First-principles data

| crystal | symmetry | system | experimental value | method | remark | result |
|---|---|---|---|---|---|---|
| layered lithium niobite | - | pressure: 4.5 GPa | - | LDA | - | hole mass (harmonic mean over directions) 0.597 m_e |
| fluorite zirconium(IV) oxide | - | - | ZrO2 (monoclinic, P21/c): smallest direct gap 5.3 eV (electron energy loss spectroscopy) | SCAN | - | theoretical smallest direct gap 4.342 eV |
| cubic cadmium(II) telluride | - | uniaxial [001] strain of -0.5% | unstrained CdTe (F-43m): band gap 1.49 eV (300 K) | GW (G0W0 from PBE) | - | theoretical band gap 1.26 eV |
| θ-Al2O3 | C2/m | - | band gap 7.4 eV (θ) | HSE06@PBE | - | theoretical band gap 6.34 eV |
| aluminum orthoniobate (AlNbO4) | P-4m2 | - | - | SCAN | doubtful: it includes the strain energy of another functional's geometry | formation energy -2.85 eV per atom |
| LaY | P-6m2 | ε_biax = +3.6% in the (0001) plane, all other strains zero | - | GGA-PBE | - | density of states within about 0.2 eV of the Fermi level 1.999 states/eV per atom; mean Fermi velocity 2.565 10⁵ m/s; mean in-plane stress, positive in tension 2.407 GPa |
| NaKH2O2 | Pm | - | - | PBE+D4 | - | electron effective mass 0.50 electron masses |
| TaSn2S3Se3 | P3m1 | pressure: 0.5 GPa | - | r²SCAN | - | density of states within about 0.2 eV of the Fermi level 0.230 states/eV per atom |
| MnNi3F8 | P2/m | -2.4% biaxial strain parallel to (001) | - | HSE | - | theoretical band gap 4.18 eV |
| KCoO2 | Cmme | -1% biaxial strain parallel to (110) | - | GGA-PBEsol | doubtful | electron effective mass 2.95 electron masses |
| iron trigallide (FeGa3) | P42/mnm | - | - | r²SCAN | doubtful | hole mass (harmonic mean over directions) 1.736 m_e |
| In7AlN8 | Cm | - | - | r²SCAN | - | hole mass (harmonic mean over directions) 0.207 m_e |